{"formula": "Mg₂MnSbN", "sg": "P4/mmm, #123", "xc": "r²SCAN", "decomposition energy (negative if stable) [meV/atom]": 26}
{"formula": "RhBi₂", "sg": "I4/mcm, #140", "xc": "GGA-PBE", "formation enthalpy [eV atom⁻¹]": -0.09}
{"formula": "Lu6(BO3)4(CO3)2(C2O4)", "sg": "P21/c", "case": "gap: HSE06, wavelength: 420, thickness: 500", "xc": "r2SCAN with independent particles and HSE06's gap, at 420 nm", "refractive index at 420 nm (for photon energies below the direct gap)": 1.74, "birefringence at 420 nm (if below the direct band gap)": 0.037}
{"formula": "gamma-manganese(IV) oxide", "sg": "C2/m, #12", "xc": "r²SCAN", "calculated minimum direct band gap [eV]": 1.03, "observed": "MnO2 (P42/mnm): band gap 0.26 eV (powder)"}
{"formula": "A15 Nb₃Sb", "xc": "r²SCAN", "minimum over directions of the r2SCAN phonon-limited resistivity ρ at 300 K [μΩ cm]": 75.21}
{"formula": "KNa₂Bi", "sg": "Pnma, #62", "xc": "r2SCAN+rVV10", "calculated density [g cm⁻³]": 3.48, "decomposition energy (negative if stable) [meV/atom]": 25, "E_coh [eV atom⁻¹]": 1.94}
{"formula": "Rb2Na2BaP2", "sg": "R-3m", "xc": "r2SCAN+rVV10", "magnetization M [μB per atom]": 0.00}
{"formula": "Na₂CaPd₂O₄", "sg": "C2/m, #12", "xc": "a learned potential, which relaxed it where DFT didn't", "volume after relaxation with a machine-learning potential only [A^3/atom]": 12.88, "formation energy from geometry optimization with a machine learning interatomic potential alone [eV atom⁻¹]": -1.539, "MLIP E_hull (MLIP-relaxed structure) [meV/atom]": 50}
{"formula": "Cs2LiGaF6", "sg": "R3m", "xc": "r²SCAN", "calculated density [g cm⁻³]": 4.75, "decomposition energy (negative if stable) [meV/atom]": 52, "E_coh [eV atom⁻¹]": 4.14}
{"formula": "Cs3AlP2", "sg": "Ibam", "xc": "r2SCAN+rVV10", "calculated electronic band gap [eV]": 0.92}
{"formula": "LiMg2Ni2Sb2", "sg": "P-4m2", "xc": "r²SCAN", "calculated density [g cm⁻³]": 5.95, "decomposition energy (negative if stable) [meV/atom]": 52, "E_coh [eV atom⁻¹]": 3.21, "electronic DOS g(EF) [per eV per atom]": 0.25}
{"formula": "Li₆Rh₇Al₁₆", "sg": "Fm-3m, #225", "xc": "r²SCAN", "calculated density [g cm⁻³]": 4.44, "E_coh [eV atom⁻¹]": 4.34, "electronic DOS g(EF) [per eV per atom]": 0.343}
{"formula": "TiIrP", "sg": "F-43m, #216", "xc": "r²SCAN", "high-frequency dielectric constant ε∞": 15.73}
{"formula": "barium oxide chloride (Ba₄OCl₆)", "sg": "P6₃mc, #186", "xc": "GW (G0W0@r2SCAN)", "calculated electronic band gap [eV]": 6.74}
{"formula": "GeNbS4", "sg": "Amm2", "xc": "r²SCAN", "calculated electronic band gap [eV]": 0.00}
{"formula": "HoSb", "sg": "Fm-3m", "xc": "GGA-PBEsol", "direction-averaged CLTE (PBEsol, full QHA, T = 300 K) [ppm/K]": 10.6}